A neutral Si vacancy (V_Si) in rhombohedral ordered Ge₁.₅Si₁.₅N₄ in R3 (simulation box of 28 atoms) was studied in DFT-PBE (remark: doubtful), where its maximum local spin moment equals 0.264 Bohr magnetons.

huntite-type Fe₃YB₄O₁₂ in R32 was studied in DFT (r2SCAN) (remark: not the ground state), where its maximum local spin moment equals 4.164 Bohr magnetons.

rhombohedral TiY₃O₆ in R3 was studied in optB88-vdW, where its maximum local spin moment equals 0.782 Bohr magnetons.

rhombohedral Mn₂NF in R3̄m was studied in hybrid DFT (HSE06) (remark: not the ground state), where its maximum local spin moment equals 3.752 Bohr magnetons.

hexagonal FeRbCl₃ in P6₃/mmc was studied in PBEsol+U, where its maximum local spin moment equals 3.752 Bohr magnetons. As measured, it has an ordered moment of 2 μB (for Fe, 1.6 K, neutron powder diffraction).

rhombohedral CrVTe₃ in R3̄ was studied in hybrid DFT (HSE06), where its maximum local spin moment equals 3.603 Bohr magnetons.

A neutral Sn vacancy (site 2 of 3) in Sn3GeSi2N8 in Pm (28-atom cell) was studied in DFT-PBEsol (remark: doubtful), where its maximum local spin moment equals 0.540 Bohr magnetons.

A Mn-on-Cu substitution (Mn_Cu) (site 2 of 2) in tetragonal Cd₂Cu₃Co₃N₂ in P4̄m2 (8.33% Mn-doped) was studied in DFT-PBE (remark: doubtful), where its maximum local spin moment equals 2.486 Bohr magnetons.

tetragonal lithium cobalt phosphate in I4̄ was studied in DFT-PBEsol, where its maximum local spin moment equals 2.546 Bohr magnetons. In the lab, LiCoPO4 (olivine, orthorhombic, Pnma) shows an ordered moment of 3.54 μB (single crystal, for Co, 2 K, single-crystal neutron diffraction).

a (112̄0)-oriented rhombohedral CrCsS₂ surface in R3̄m (7.3 Å thick layer) was studied in DFT (LDA), where its maximum local spin moment equals 3.438 Bohr magnetons.

The (100) surface of YCrO3 in Pnma (8.3 Å film) was studied in DFT-PBEsol (remark: not the ground state), where its maximum local spin moment equals 2.201 Bohr magnetons.

MnVO3 in R3c was studied in DFT (r2SCAN), where its maximum local spin moment equals 4.154 Bohr magnetons.

A sheet of VSSe in P63mc (1 layer) was studied in PBE+D3(BJ), where its maximum local spin moment equals 0.860 Bohr magnetons, its density of electronic states g(E) within roughly 0.2 eV on either side of the Fermi level equals 0.300 states/eV per atom and its spin polarization ratio near the Fermi energy equals -8.02 %.

a (100)-oriented monoclinic Co₃MgO₄ surface in C2/m (14.3 Å thick layer) was studied in DFT-PBEsol (remark: not the ground state), where its maximum local spin moment equals 2.446 Bohr magnetons.

Within PBEsol+U, tetragonal ordered Ni₂Zn₀.₅Cd₀.₅O₄ in I4̄ is found to have a maximum local spin moment of 1.102 Bohr magnetons.

hexagonal SnMn₃ in P6₃/mmc was studied in DFT-PBEsol, where its maximum local spin moment equals 1.658 Bohr magnetons. In the lab, it shows an ordered moment of 3 μB (for Mn, by neutron diffraction).